SevenNet-l3i5 (machine-learned potential) gives Al2Co3Ni3 in P-6m2, #187 an atomic volume of 11 Å³/atom. MACE-MPA-0 (machine-learned potential) predicts that Sn2VTiS8 in C2/m, #12 has a formation energy from the elements of -0.7 eV/atom. PET-MAD-S 1.6 (machine-learned potential) gives ordered Mg0.75Zn0.25O in Pmmm, #47 (-1% uniaxial deformation along [100]) a strain-induced change in total energy of 0.906 meV/atom and an axial stress under uniaxial loading (tensile positive) of -3.100 GPa. GGA-PBEsol predicts that NbScO4 in P-4m2, #115 has a harmonic mean of the directional hole effective masses of 1.263 m0. GFN1-xTB (tight binding) predicts that WNb3S7Se in P3m1 (at 6 GPa) has a density of states N(E) averaged over approximately EF ± 0.4 eV of 0.767 states/eV per atom. GGA-PBE predicts that an ultrathin sheet of Sn2Ge2P2IBr (+0.75% equibiaxial in-plane strain) (remark: doubtful: the k-points may have missed a band edge, or a crossing of bands) has a calculated VBM–CBM gap of 1.1 eV. GGA-PBE gives BiSnAu10 in C2, #5 (-1.6% uniaxial deformation along [100]) an a-axis length of 10.02 angstrom, a b-axis length of 5.248 angstrom, a unit-cell parameter c of 9.305 angstrom, a calculated density of 16.39 g cm⁻³, an average nearest-neighbor distance of 2.898 angstrom and a shortest Sn–neighbor distance in the first coordination shell of 2.926 angstrom. MACE-MPA-0 (machine-learned potential) gives Cu4GeSiO8 in I-4, #82 a lowest Γ-point phonon frequency excluding acoustic modes (imaginary reported as negative) of 75.89 cm-1. MACE-MPA-0 (machine-learned potential) predicts that ordered Hf0.5Ti0.5O2 in Pnc2, #30 has an atomic volume of 12 Å³/atom. GGA-PBE gives NaTiSi2O6 in C2/c (+0.75% uniaxial strain along [100]) an a-axis length of 10.01 angstrom, a b-axis length of 8.806 angstrom, a unit-cell parameter c of 5.315 angstrom, a calculated density of 3.297 g cm⁻³, an average nearest-neighbor distance of 1.747 angstrom and a shortest Ti–neighbor distance in the first coordination shell of 1.995 angstrom. When NaTiSi2O6 (C2/c) is measured, a = 9.692, b = 8.874, c = 5.301 Å (single crystal, single-crystal X-ray diffraction, on the paper's own axes). PET-OMAD-S (machine-learned potential) predicts that anatase-type SnO2 in I41/amd has a relative energy vs. the C2221 polymorph of -375.3 meV/atom. GGA-PBEsol gives La2Au2GePb in P3m1, #156 (remark: doubtful: it includes the strain energy of another functional's geometry) a formation energy from the elements of -0.7 eV/atom.